Calculated properties

According to r2SCAN+rVV10, the Ba-Pd-Zn compound BaPd2Zn3 (Cmcm) has a magnetic moment per atom of 0.00 μ_B/atom.

At the r2SCAN level, the (201) surface of V6CrSi (Pm-3) shows a surface formation energy of 2.78 J/m2.

According to r2SCAN+rVV10, half-Heusler ScPtSb (F-43m) has a V/N of 21.1 Å³/atom.

According to RPBE, W4Mo5 (I4/mmm) has a ΔE_H (RPBE) of -0.63 eV, a RPBE adsorption energy of OH of -0.897 eV and a H adsorption energy minus OH adsorption energy (RPBE) of 0.26 eV.

According to G₀W₀@r2SCAN, Cd5Te4Se (P3m1) (start: r²SCAN) has a minimum direct gap from r²SCAN-based G₀W₀ of 1.36 eV and an Eg,dir − Eg (G0W0 on r2SCAN) of 0.00 eV. Measurements on Cd5Te4Se (alloy, F-43m) find a band gap of 1.43 eV (photoluminescence).

At the r2SCAN level, BaTa2O6 (P-31m) shows a theoretical density of 7.01 g/cm³, a formation energy ΔEcp relative to the most competing phases of 16 meV/atom and an E_coh of 7.12 eV atom⁻¹. When BaTa2O6 (hexagonal, P6/mmm) is measured, the density is 7.65 g/cm³ (experimental density).

At the the study of a defect (r2SCAN+rVV10, against HSE06's band edges) level, phosphorus substituting for selenium (P_Se) in Ga4SnSb2Se (I-42m) shows a ΔHf of the defect at EF = E_VBM + Eg/2 in its most favorable growth limit of 0.06 eV.

According to r2SCAN+rVV10, the barium oxide BaO3 (Aea2) has a theoretical density of 4.69 g/cm³, a formation energy ΔEcp relative to the most competing phases of 111 meV/atom and an E_coh of 4.22 eV atom⁻¹.

At the r2SCANh level, the magnesium cadmium tin sulfide Mg8Cd15SnS24 (P1) (ISPIN = 1) shows a computed VBM–CBM gap of 1.76 eV.

According to r2SCAN+rVV10, the barium cadmium selenide BaCdSe2 (Pnma) has a theoretical density of 5.73 g/cm³, a formation energy ΔEcp relative to the most competing phases of 22 meV/atom and an E_coh of 3.80 eV atom⁻¹.

According to the study of adsorption in HSE06 (starting from r2SCAN's structures), the (10-10) surface of GaZr4N3 (P63/mmc) has an Ead of H using HSE06 of -0.75 eV, an Ead of N using HSE06 of -1.73 eV and a difference in adsorption energies (H minus N) at the HSE06 level of 0.98 eV.

At the r2SCAN+U level, the aluminum titanium fluoride AlTi7F24 (P-1) shows a magnetic moment per atom of 0.22 μ_B/atom.